DFT results

According to r²SCAN, Th2Si(P2O7)3 in P21/m (no spin) has a V/N of 14.4 Å^3/atom.
At the anisotropic Eliashberg theory in PBEsol level, Li₂RhGe in F4̄3m, No. 216 shows a critical temperature within the anisotropic Migdal–Eliashberg formalism of 0.7 K.
At the r²SCAN level, Na2S2 in Pnnm shows a D_calc of 1.93 g/cm3, an energy relative to competing phases of 40 meV/atom and a cohesive energy (E_coh) of 2.98 eV/atom. Measurements on Na2S2 (α, Na2O2 type, P-62m) find a density of 2.01 g/cm³.
At the r²SCAN level, Y2Zn3P4 in P3m1 shows a V/N of 20.1 Å^3/atom.
At the r²SCAN level, Ac2CdO4 in P21/c shows a D_calc of 8.39 g/cm3 and a cohesive energy (E_coh) of 5.64 eV/atom.
According to a learned potential, Reuss's bound at 300 K, on a structure that the potential relaxed and DFT didn't, LiRh₂P in Fm3̄m, No. 225 has a MLIP-predicted bulk modulus (Reuss average) at room temperature of 200.4 GPa.
At the PBE level, MnVSe in F4̄3m, No. 216 shows a net magnetic moment μ of 0.00 Bohr magnetons per atom.
According to PBEsol, quasi-harmonic to first order, HoAs in Fm-3m has a linear thermal expansivity α averaged from 300 K to 1000 K using the PBEsol functional of 10.0 ppm/K, a direction-averaged linear CTE at room temperature from PBEsol of 9.8 ppm/K, an average Grüneisen parameter at room temperature (PBEsol) of 1.44 and an isochoric thermal pressure coefficient at room temperature calculated with the PBEsol functional of 2.47 MPa/K.
According to r²SCAN, Ca3PdPt2Cd3 in P-62m has a computed energy gap of 0.00 eV.
At the r²SCAN level, LiSrWN₃ in Pna2₁, No. 33 shows a net magnetic moment μ of 0.00 Bohr magnetons per atom.
At the r²SCAN level, PdAg₄Zn₄In in P4mm, No. 99 shows a V/N of 16.0 Å^3/atom.
At the r2SCAN+rVV10 level, CsRb3PtH4 in I4mm shows a V/N of 25.2 Å^3/atom.
At the derived from perturbation theory for the dielectric response (r2SCAN) level, (H3O)UVO6 in P21/c shows a refractive index for light polarised along the slowest principal axis of 2.08 and a largest principal component of the Born dynamical charge on vanadium of 5.74 e.
At the r²SCAN level, C15 ThIr₂ shows a V/N of 18.8 Å^3/atom. Experimentally, it has a volume of 18.73 Å³/atom (diffraction).
At the r²SCAN level, TaOsSb in P4/nmm shows a V/N of 19.1 Å^3/atom.
According to r2SCAN+rVV10, TlS in R3̄m, No. 166 has a V/N of 24.7 Å^3/atom. Measurements on TlS (I4/mcm) find a volume of 25.76 Å³/atom (diffraction).